First-principles data

Cu3 S4 V1 (#215) by HSE => mean atomic volume 18.1 Å³/atom [experimental value: volume = 19.59 Å³/atom (diffraction)]
Mg1 S3 Te2 Zn4 (#119) by PET-OMat-S (machine-learned potential) => heat of formation -0.70 eV/atom
Mg4 Ni1 Rh1 (#65), -2% biaxial strain in the (010) plane by PET-OMat-S (machine-learned potential) => E(ε) − E(0) 5.428 meV per atom, half-trace of the in-plane stress tensor (compression negative) -2.695 GPa
Ag2 Ge1 S2 Te1 (#36), +1.5% shear strain between [010] and [001] by HSE (remark: without LO-TO splitting) => highest Γ-point phonon frequency 406 cm-1
Rh3 Si1 Y2 (#166) by HSE12s => density of electronic states g(E) within roughly 0.2 eV on either side of the Fermi level 0.413 states/eV per atom
Ag4Au2TaNbS8 (P-4m2), -3% biaxial strain in the (001) plane, other dimensions held by r²SCAN => calculated direct band gap 1.830 eV
Cd3 Se2 Te3 Zn2 (#160) by DFT-LDA (remark: doubtful: it includes the strain energy of another functional's geometry) => heat of formation -0.41 eV/atom
In1 N6 Sc5 (#10) by GGA-PBEsol => bulk modulus B 207 GPa
NbRhSn half-Heusler by DFT-LDA => calculated direct band gap 0.902 eV
α-strontium metasilicate (#15), +2.4% biaxial strain in the (001) plane by rigid-ion Morse (force field) => E(ε) − E(0) 3.043 meV per atom, half-trace of the in-plane stress tensor (compression negative) 1.274 GPa
Mg3Zn2O5 (I4/mmm), at 12 GPa by GGA-PBEsol => mean atomic volume 8.9 Å³/atom
AgMnInTe3 (P1), +3% biaxial strain in the (100) plane, other dimensions held by GGA-PBEsol => max. Γ phonon freq. (computed cell) 183.4 cm-1, maximum spin magnetic moment on a single atom 4.239 μ_B, E(ε) − E(0) 15.77 meV per atom, half-trace of the in-plane stress tensor (compression negative) 2.506 GPa
S1 Se2 Te3 Zn6 (#1) by r²SCAN => polycrystalline longitudinal sound velocity 4.223 km/s, polycrystalline shear wave velocity 2.293 km/s, Debye temperature (elastic) 260.7 K
Al5 As1 P2 Sb2 (#119) by GGA-PBEsol => C$_{33}$ 98.50 GPa, C$_{44}$ 44.97 GPa, Hill-averaged Poisson ratio 0.277, Vickers hardness (empirical model) 5.424 GPa, polycrystalline longitudinal sound velocity 5.733 km/s, polycrystalline shear wave velocity 3.183 km/s
O1 Pb3 Sn1 (#221) by GGA-PBEsol => bulk modulus B 62 GPa
Ag1 In4 Ni1 (#123), at 3 GPa by HSE => frequency of the lowest Γ-point optical mode (negative values denote imaginary frequencies) 77.27 cm-1